orthorhombic perovskite sodium trifluorozincate, (001) in-plane biaxial strain of -3%; r2SCAN meta-GGA; lattice constant a 5.425 Å; lattice constant b 7.475 Å; lattice constant c 5.512 Å; density 4.319 g/cm³; mean distance to the nearest neighbour 2.051 Å; shortest distance from Na to its first shell of neighbours 2.239 Å [measured: NaZnF3 (Pnma): a = 5.579, b = 7.765, c = 5.409 Å (293 K, diffraction, on the paper's own axes)]
B₈Gd₅Si₂ (space group P4/mbm); PBE+U; lattice constant a 7.293 Å; lattice constant c 8.253 Å
AlMnNi (space group P6₃/mmc), uniaxial [1-100] strain of +1%; DFT (PBE); lattice constant a 4.162 Å; lattice constant c 5.126 Å; density 6.115 g/cm³; mean distance to the nearest neighbour 2.448 Å; shortest distance from Ni to its first shell of neighbours 2.391 Å; longest distance from Ni to its first shell of neighbours 2.740 Å
BaSrTiSnO6 (space group Pmmm), +2.4% biaxial strain in the (100) plane; DFT-LDA; lattice constant a 3.939 Å; lattice constant b 5.755 Å; lattice constant c 5.779 Å; density 6.179 g/cm³; mean distance to the nearest neighbour 2.149 Å; shortest distance from Sr to its first shell of neighbours 2.809 Å
ThPt2Ge2 (space group P4/nmm), +1% biaxial strain in the (001) plane; r2SCAN meta-GGA; lattice constant a 4.432 Å; lattice constant c 9.780 Å; density 13.27 g/cm³; mean distance to the nearest neighbour 2.647 Å; shortest distance from Pt to its first shell of neighbours 2.454 Å; longest distance from Pt to its first shell of neighbours 2.557 Å
GaO₃Sc (space group R3c); DFT (PBEsol); lattice constant a 5.174 Å; lattice constant c 13.74 Å; density 5.089 g/cm³; mean distance to the nearest neighbour 1.960 Å; shortest distance from Ga to its first shell of neighbours 1.935 Å; longest distance from Ga to its first shell of neighbours 2.107 Å
TaNb3N4 (space group R-3m), at 3 GPa; DFT (PBEsol); lattice constant a 3.081 Å; lattice constant c 30.39 Å; density 10.28 g/cm³; mean distance to the nearest neighbour 2.175 Å; shortest distance from Ta to its first shell of neighbours 2.163 Å; longest distance from Ta to its first shell of neighbours 2.163 Å
GdIrGe (space group Pnma); PBE+U; lattice constant a 6.997 Å; lattice constant b 4.381 Å; lattice constant c 7.611 Å
ordered Cd₀.₅Zn₀.₅S (space group P3m1), uniaxial [0001] strain of -3.6%; DFT (PBEsol); lattice constant a 3.985 Å; lattice constant c 6.296 Å; density 4.639 g/cm³; mean distance to the nearest neighbour 2.361 Å; shortest distance from Cd to its first shell of neighbours 2.471 Å; longest distance from Cd to its first shell of neighbours 2.490 Å
Ge₂S₅Sb₂ (space group Cm), uniaxial [001] strain of +1.6%; r2SCAN meta-GGA (remark: doubtful: the cells may differ in a second way, such as a distortion that only some of them made, so their differences needn't come from the stated change); lattice constant a 12.54 Å; density 4.195 g/cm³; mean distance to the nearest neighbour 2.465 Å; shortest distance from Ge to its first shell of neighbours 2.366 Å; longest distance from Ge to its first shell of neighbours 3.261 Å; mean transverse strain -0.505 %
α-quartz silicon(IV) oxide; DFT (PBEsol); lattice constant a 4.943 Å; lattice constant c 5.435 Å; density 2.603 g/cm³; mean distance to the nearest neighbour 1.617 Å; shortest distance from Si to its first shell of neighbours 1.617 Å; longest distance from Si to its first shell of neighbours 1.620 Å [measured: a = 4.913, c = 5.405 Å (α-quartz), density = 2.65 g/cm³ (β-quartz (low-temperature, trigonal), 298 K)]
Ag₂Au₂GdNi₇ (space group R-3m); PBE+U; lattice constant a 5.039 Å; lattice constant c 24.17 Å
LiCuIn2Se4 (space group I-4); DFT (PBE); lattice constant a 5.929 Å; lattice constant c 11.90 Å; density 4.892 g/cm³; mean distance to the nearest neighbour 2.511 Å
indium(II) telluride (space group I4/mcm), (001) in-plane biaxial strain of +1%; DFT (PBEsol); lattice constant a 8.416 Å; lattice constant c 7.013 Å; density 6.484 g/cm³; mean distance to the nearest neighbour 2.998 Å; shortest distance from Te to its first shell of neighbours 2.828 Å; longest distance from Te to its first shell of neighbours 2.828 Å [measured: unstrained InTe (I4/mcm): a = 8.444, c = 7.136 Å, density = 6.29 g/cm³ (298 K)]
Ba₂CuO₂Te (space group P4/mmm), uniaxial [001] strain of +1%; DFT (PBE); lattice constant a 4.143 Å; lattice constant c 8.071 Å; density 5.968 g/cm³; mean distance to the nearest neighbour 2.566 Å; shortest distance from Ba to its first shell of neighbours 2.755 Å; longest distance from Ba to its first shell of neighbours 2.755 Å
ordered W₀.₅Mo₀.₅N (space group P-3m1), (0001) in-plane biaxial strain of -2%; DFT (PBEsol); lattice constant a 2.775 Å; lattice constant c 5.768 Å; density 13.29 g/cm³; mean distance to the nearest neighbour 2.154 Å; shortest distance from Mo to its first shell of neighbours 2.157 Å; longest distance from Mo to its first shell of neighbours 2.157 Å